Computed values

According to PBE, Cu3Fe(110) surface (P4/mmm) (t_film = 3.6 Å) has an E_surf of 1.6 J/m2.

According to HSE06, SiSn(001) surface (Pmma) (hydrogen-terminated film, 6.1 Å thick) has a CBM depth below vacuum of 3.6 eV.

According to PW91, bismuth incorporated on the sulfur sublattice in AuLiS (Fddd) (substituted fraction x = 1/8) (remark: doubtful) has a net magnetic moment of the simulation cell (spin only) of 0.111 μ_B and a largest on-site spin moment of 0.025 μ_B.

According to HSE06@PBE, a sheet of Sn3GeSe4 (remark: doubtful) has a CBM depth below vacuum of 3.2 eV.

According to PBEsol, iron incorporated on the titanium sublattice in Ti2SrBaO6 (I4mm) (substituted fraction x = 1/6) has a substitutional energy of 6.4 eV.

At the PBEsol level, MoWSi4 (Cmmm) shows a DOS near EF (about ±0.4 eV) of 0.115 states/eV per atom.

At the PBEsol level, a neutral hafnium vacancy defect (site 1 of 2) in Hf2GeSiO8 (I-4m2) (36-atom cell, chemical potentials of the pure elements) (remark: doubtful: the cell, or its vacuum, may be too small for this result) shows a ΔEf of 18.7 eV.

At the PBEsol level, NbTi (I41/amd) shows an average volume per atom of 17 Å³ per atom.

At the LAK level, a 2D slab of FeScCl6 (R3) (thickness of 2 layers) shows a total magnetic moment per atom of 0.6 μB/atom.

According to HSE06, tetragonal GeS2(110) surface (I-42d) (t_film = 9.8 Å) has an E_vac − E_VBM of 7.4 eV.

According to MS2, Au3Pd (Fm-3m) (remark: doubtful: it includes the strain energy of another functional's geometry) has a formation enthalpy of 0.0 eV per atom. In experiments on Au3Pd (alloy, Fm-3m), the formation enthalpy is -32 kJ/mol (298 K, direct reaction calorimetry).

At the LDA level, ReW3(010) surface (Immm) (t_film = 4.4 Å) shows a WF of 4.9 eV.

At the PW91 level, AlCoRuNb (P4mm) (remark: doubtful: it includes the strain energy of another functional's geometry) shows a formation enthalpy of -0.4 eV per atom.

At the r2SCAN+rVV10 level, CsAgO (I4/mmm) shows a calculated band gap of 1.8 eV.

At the PBEsol level, ThSi2-type BaGe2(110) surface (t_film = 8.4 Å) shows a DOS near EF (about ±0.2 eV) of 0.428 states/eV per atom.

At the PBEsol level, phosphorus incorporated on the sulfur sublattice (site 2 of 4) in Zn5S4Se (R3m) (P doping level: 25%) shows a calculated largest gap near EF of 0.880 eV and a calculated ε(lowest unoccupied) − ε(highest occupied) of 0.000 eV.

According to r²SCAN, the (11-20) surface of PtCoO2 (R-3m) (7.0 Å film) has a total magnetic moment per atom of 0.2 μB/atom.

According to PBEsol, In4Sb3As (P-43m) has a formation enthalpy of -0.1 eV per atom.

At the BLYP level, phosphorus incorporated on the sulfur sublattice (site 4 of 4) in Hg3Cu6As4S12 (R3) (substituted fraction x = 1/12) (remark: doubtful: it includes the strain energy of another functional's geometry) shows a substitutional energy of 0.8 eV.

At the SCAN level, a 2D slab of ZrHfSeS5 (remark: doubtful: it includes the strain energy of another functional's geometry) shows a formation enthalpy of -1.4 eV per atom.

According to PET-OMAD-S+D3(BJ) (machine-learned potential), GaIn5Se6 (Cm) has an average volume per atom of 27 Å³ per atom.

According to PBEsol+D3, zinc-blende BP(110) surface (F-43m) (t_film = 16.0 Å) has an E_vac − E_VBM of 5.5 eV.

According to SCC-DFTB+LJ (tight binding), neutral oxygen at an interstitial site in graphite (C) (P63/mmc) (periodic cell with 48 atoms) has a calculated ε(lowest unoccupied) − ε(highest occupied) of 0.056 eV.

At the revPBE level, AlRhCo(11-20) surface (P3m1) (t_film = 5.4 Å) shows a WF of 4.3 eV.

According to PBEsol, CdMg(110) surface (Pmma) (t_film = 6.9 Å) (remark: doubtful: it includes the strain energy of another functional's geometry) has an E_surf of 0.8 J/m2.

According to PBEsol, a neutral tungsten vacancy defect (next to 3 S and 3 Se) in W2SSe3 (P3m1) (periodic cell with 24 atoms) (remark: doubtful) has a net magnetic moment of the simulation cell (spin only) of 0.158 μ_B and a largest on-site spin moment of 0.021 μ_B.

According to r2SCAN+D3(BJ), GaInSe2 (P3m1) has a calculated largest gap near EF of 0.751 eV and a calculated ε(lowest unoccupied) − ε(highest occupied) of 0.751 eV.

According to PBE, hafnium incorporated on the calcium sublattice (14-fold site) in CdCa2Ge (Fmmm) (Hf doping level: 12.5%) has a DOS near EF (about ±0.4 eV) of 0.461 states/eV per atom.

At the r²SCAN level, Br substituting for S (3-fold site) in Mo6SnS8 (R-3) (1 in 16) (remark: doubtful) shows a DOS near EF (about ±0.4 eV) of 0.392 states/eV per atom.

At the PBEsol level, ZnCd2Te3(010) surface (Imm2) (t_film = 20.2 Å) shows a CBM depth below vacuum of 4.0 eV.

At the PBEsol level, Ge3Si (R-3m) shows an average volume per atom of 22 Å³ per atom.

At the PBE level, CuAl2-type FeGe2 (remark: not the ground state) shows a DOS near EF (about ±0.2 eV) of 0.455 states/eV per atom, a spin polarization P close to the Fermi level of -17.23 % and a largest on-site spin moment of 1.307 μ_B. In experiments on FeGe2 (I4/mcm), the ordered moment is 1.2 μB (tetragonal Al2Cu type, for Fe).